First-principles data

When NiAl (Pm-3m) is measured, the volume is 11.96 Å³/atom (diffraction). Within optB88-vdW, nickel monoaluminide (NiAl) (Pmmn, orthorhombic) is found to have a mean atomic volume of 12.5 Å³ per atom. Within DFT-LDA, CuCd (P-6m2, hexagonal) is found to have a mean atomic volume of 15.0 Å³ per atom. Ge5SSe3Te (R3m) was studied in PET-OMAD-S (machine-learned potential), where its mean atomic volume equals 22.3 Å³ per atom. Within r2SCAN+SOC, YKFr2Cl6 (Fm-3m, cubic) is found to have a mean atomic volume of 35.4 Å³ per atom. Pb2SiGe3 (Cm, monoclinic) (at 4 GPa) was studied in GGA-PBEsol, where its mean atomic volume equals 25.8 Å³ per atom. Within GGA-PBEsol, BiInCd2O6 (R3, rhombohedral) is found to have a mean atomic volume of 13.3 Å³ per atom. Ni2AgAu (P2/m) was studied in EAM (force field), where its mean atomic volume equals 14.4 Å³ per atom. Within PET-OMAD-S (machine-learned potential), Ga3InAs3N (Pm, monoclinic) is found to have a mean atomic volume of 20.6 Å³ per atom. LaYGeMoO8 (I-4, tetragonal) was studied in MACE-MPA-0 (machine-learned potential), where its mean atomic volume equals 13.1 Å³ per atom. Within r²SCAN, Zn2Ag2CaSrSi4 (C222, orthorhombic) is found to have a mean atomic volume of 19.0 Å³ per atom. Within GGA-PBEsol, SnGe4Pb7 (P3m1) is found to have a mean atomic volume of 27.3 Å³ per atom. Within r²SCAN, In2PtMg6 (P-62m, hexagonal) is found to have a mean atomic volume of 21.1 Å³ per atom. Within SevenNet-0 (machine-learned potential), Sn2IrCo3Sc6 (I4mm, tetragonal) is found to have a mean atomic volume of 18.2 Å³ per atom. SnHf2S3Se3 (P3m1, trigonal) (+3% biaxial strain in the (0001) plane) was studied in rVV10, where its mean atomic volume equals 25.5 Å³ per atom. Within MEAM (force field), delta-Pd2Al3 (P-3m1) (at 1.5 GPa) is found to have a mean atomic volume of 14.7 Å³ per atom. TeAsI (P3m1, trigonal) was studied in rVV10, where its mean atomic volume equals 32.9 Å³ per atom. ZrHf2N4 (C2/m, monoclinic) was studied in SevenNet-l3i5 (machine-learned potential), where its mean atomic volume equals 13.5 Å³ per atom. In experiments on unstrained Fe3Si (Fm-3m), the volume is 11.24 Å³/atom (diffraction). Within r2SCAN+rVV10, triiron silicide (Fe3Si) (Fm-3m, cubic) (-2.4% uniaxial strain along [110]) is found to have a mean atomic volume of 11.1 Å³ per atom. Within r²SCAN, Al2SnFe3 (P4/mmm, tetragonal) (remark: doubtful: it relaxed to a cell whose proportions differ from the given one's by over 8%) is found to have a mean atomic volume of 14.0 Å³ per atom. Within PET-OMat-S (machine-learned potential), TiZr (P-6m2, hexagonal) (3 + 3 superlattice) is found to have a mean atomic volume of 20.4 Å³ per atom. Al3Pb (Pm-3m) was studied in GGA-PBEsol, where its mean atomic volume equals 20.7 Å³ per atom. Within DFT-LDA, Cd3Sc3Sb3SeS2 (Cm) is found to have a mean atomic volume of 29.1 Å³ per atom. In the lab, Al (Fm-3m) shows a volume of 16.41 Å³/atom (diffraction). aluminum (Al) (Cmcm, orthorhombic) was studied in PET-OMAD-S (machine-learned potential), where its mean atomic volume equals 17.3 Å³ per atom. Within r2SCAN+SOC, Ba4H4At3I (I4mm, tetragonal) is found to have a mean atomic volume of 30.7 Å³ per atom. Within r²SCAN, CaMgBa2Se4 (P2/m, monoclinic) is found to have a mean atomic volume of 29.6 Å³ per atom. CaCu2SiSe4 (I-42m, tetragonal) was studied in GGA-PBEsol, where its mean atomic volume equals 22.6 Å³ per atom. Within vdW-DF2, calcium metavanadate (CaV2O6) (C2/m, monoclinic) (-1% uniaxial strain along [001]) is found to have a mean atomic volume of 15.0 Å³ per atom. GaAlAu4Ba2Ge2 (C222, orthorhombic) was studied in PET-OMat-S (machine-learned potential), where its mean atomic volume equals 23.9 Å³ per atom. Within r2SCAN+SOC, AlCuRh (P-3m1, trigonal) is found to have a mean atomic volume of 12.9 Å³ per atom. TlLiCl2 (Cmcm, orthorhombic) was studied in r²SCAN, where its mean atomic volume equals 25.7 Å³ per atom. Pd2CuAl3 (P-3m1) was studied in r2SCAN-L, where its mean atomic volume equals 13.9 Å³ per atom. Within r²SCAN, CuBaBSe3 (C2/m, monoclinic) is found to have a mean atomic volume of 25.1 Å³ per atom.